First-principles data

r2SCAN predicts that AlGa₄InP₆ (P3m1) has a reciprocal of the direction-averaged inverse hole effective mass of 0.356 mₑ.

PET-OMat-S+D3(BJ) (machine-learned potential) predicts that anatase (TiO₂) (+1% axial strain in the [110] direction) has a cell volume per atom of 11.5 Å³/atom. In the lab, unstrained TiO2 (I41/amd) shows a volume of 11.36 Å³/atom (diffraction).

BLYP gives hexagonal WO₃ (P6/mmm) a single-crystal elastic constant C33 of 536.1 GPa, a single-crystal elastic constant C44 of 56.22 GPa, a Poisson's ratio νH in the Hill approximation of 0.238, a longitudinal wave velocity of the polycrystalline aggregate of 7.173 km s⁻¹, a vt (polycrystal) of 4.203 km s⁻¹ and a Debye temperature from elastic wave velocities of 554.5 K. In experiments on WO3 (phase not stated), the Debye temperature is 380 K (1 to 55 K, calorimetric, heat capacity).

PBE+D3(BJ) predicts that Bi2Sb2S3Te3 (Cm) (-1% biaxial strain in the (010) plane) has a lattice parameter a of 19.29 Å, a unit-cell parameter b of 4.163 Å, a c-axis length of 7.071 Å, a crystallographic density Dx of 6.723 g/cm3, an avg. NN distance rNN of 2.817 Å and a minimum first-shell coordination distance d_min of Sb of 2.670 Å.

PET-OMAD-S (machine-learned potential) predicts that Al₃Sc₂YN₆ (C2/m) has an arithmetic mean of the Voigt and Reuss shear moduli of 139.7 GPa, a VRH-averaged elastic modulus E of 338.8 GPa, a Poisson's ratio νH in the Hill approximation of 0.212, a longitudinal wave velocity of the polycrystalline aggregate of 9.152 km s⁻¹, a vt (polycrystal) of 5.531 km s⁻¹ and a Debye temperature from elastic wave velocities of 833.5 K.

SevenNet-0 (machine-learned potential) predicts that TiTa (Cmmm) (+3% biaxial strain in the (001) plane) has an E_strain of 6.203 meV per atom and an average of the two in-plane principal stresses (tension taken as positive) of 2.160 GPa.

WC predicts that cubic perovskite NiKF₃ has a maximum local spin moment of 1.576 μB. As measured, it has an ordered moment of 2.2 μB (perovskite, for Ni).

LDA gives SnGe (F-43m) (+3% biaxial strain in the (001) plane) a cell volume per atom of 28.2 Å³/atom.

r2SCAN gives ordered Cd₀.₅Hg₀.₅S₀.₅Te₀.₅ (Pmm2) (biaxial ε∥ = +1%, (001) plane) an E_strain of 0.675 meV per atom and an average of the two in-plane principal stresses (tension taken as positive) of 0.405 GPa.

WC predicts that WSnO₅ (I4mm) has a cell volume per atom of 18.9 Å³/atom.

HSE06 gives ordered Sn₀.₆₂₅Ge₀.₃₇₅O (Cm) a theoretical smallest valence-to-conduction band gap at the same k-point of 2.770 eV.

PBE predicts that HgCd3S4 (P3m1) (on the lattice of HgZn3S4) has a lowest optical-branch frequency at the BZ center (negative for an imaginary mode) of -29.66 1/cm.

PBE predicts that FeAl (Pm-3m) (+1.6% biaxial strain in the (001) plane) (remark: without LO-TO splitting) has a top zone-centre optical mode of 339 1/cm.

PET-OMat-S (machine-learned potential) predicts that Ni₃Mn₂CrP₃ (Amm2) (remark: without LO-TO splitting) has a top zone-centre optical mode of 395 1/cm.

LDA predicts that ScBN₂ (P3m1) has a cell volume per atom of 8.9 Å³/atom.

MACE-MPA-0 (machine-learned potential) gives IrPt2NiSi4 (Pm) a cell volume per atom of 14.3 Å³/atom.

LDA gives SnZrBa₄O₈ (C2/m) a lattice parameter a of 13.90 Å, a unit-cell parameter b of 4.141 Å, a c-axis length of 8.232 Å, a crystallographic density Dx of 6.513 g/cm3, an avg. NN distance rNN of 2.223 Å and a β angle of the conventional unit cell of 107.2 deg.

SevenNet-0 (machine-learned potential) gives NaAgO (P4/mmm) a single-crystal elastic constant C44 of 16.87 GPa, a Poisson's ratio νH in the Hill approximation of 0.279, a longitudinal wave velocity of the polycrystalline aggregate of 4.157 km s⁻¹, a vt (polycrystal) of 2.302 km s⁻¹ and a Debye temperature from elastic wave velocities of 301.4 K.

revPBE gives a sheet of YCI (uniaxial strain of +4.5% in the sheet plane, transverse to the shortest primitive vector) a work function of 4.38 eV.

PBE gives perovskite FeTiO₃ (Pnma) a magnetic moment of 0.80 μB/atom.

PET-OMat-S (machine-learned potential) predicts that AlAsO₄ (P4̄2₁m) has a lowest optical-branch frequency at the BZ center (negative for an imaginary mode) of -26.02 1/cm.

PBEsol gives ordered AlP₀.₂₅As₀.₇₅ (Pmm2) (biaxial ε∥ = +1.5%, (001) plane) (remark: doubtful) an average electron effective mass of 0.33 mₑ.

AM05 predicts that ordered Hf₀.₅Ti₀.₅N (P6̄m2) (remark: doubtful) has an average Fermi velocity of 4.655 10⁵ m/s.

MACE-MPA-0 (machine-learned potential) predicts that TaWC2 (R-3m) has a cell volume per atom of 10.8 Å³/atom.

PBE predicts that Co8CN (Fm-3m) has a crystallographic density Dx of 7.981 g/cm3, an avg. NN distance rNN of 2.018 Å, a lattice parameter a of 7.453 Å and an average first-shell bond length around the Co site of 2.378 Å.

PBEsol gives Zr₃SrBa₂O₉ (Cmmm) (remark: doubtful) a reciprocal of the direction-averaged inverse hole effective mass of 1.225 mₑ.

HSE06@PBE predicts that LiCl (P6₃mc) has a theoretical energy band gap of 7.29 eV. In experiments on LiCl (Fm-3m), the band gap is 9.5 eV (approximate, exciton absorption not clearly separated, optical absorption).

PBE gives rock-salt SnTe (Fm-3m) a cell volume per atom of 32.9 Å³/atom. As measured, it has a volume of 31.55 Å³/atom (diffraction).

r2SCAN gives YScInN3 (I4mm) (+1% biaxial strain in the (100) plane) a c-axis length of 14.19 Å, a crystallographic density Dx of 6.110 g/cm3, an avg. NN distance rNN of 2.276 Å, a minimum first-shell coordination distance d_min of N of 2.246 Å, a d_max from N to its first coordination shell of 2.585 Å and an out-of-plane strain normal to (100) of -0.531 %.

PBE predicts that HfSeN₂S (I4̄m2) has a D(E) averaged from about 0.2 eV below to about 0.2 eV above EF of 0.544 states/eV per atom.

PBEsol gives BaCl₂ (Pnma) (biaxial ε∥ = -1.2%, (001) plane) a lattice parameter a of 7.668 Å, a unit-cell parameter b of 4.619 Å, a c-axis length of 9.425 Å, a crystallographic density Dx of 4.143 g/cm3, an avg. NN distance rNN of 3.082 Å and a minimum first-shell coordination distance d_min of Ba of 3.032 Å. Experiment gives BaCl2 (Pnma) a = 7.878, b = 4.736, c = 9.436 Å (polycrystal, 295 K, X-ray diffraction, on the paper's own axes). Experiment gives unstrained BaCl2 (Pnma) a density of 3.87 g/cm³.

PET-OMat-S (machine-learned potential) gives InCdGaO₄ (R3m) (at 7.5 GPa) (remark: without LO-TO splitting) a top zone-centre optical mode of 621 1/cm.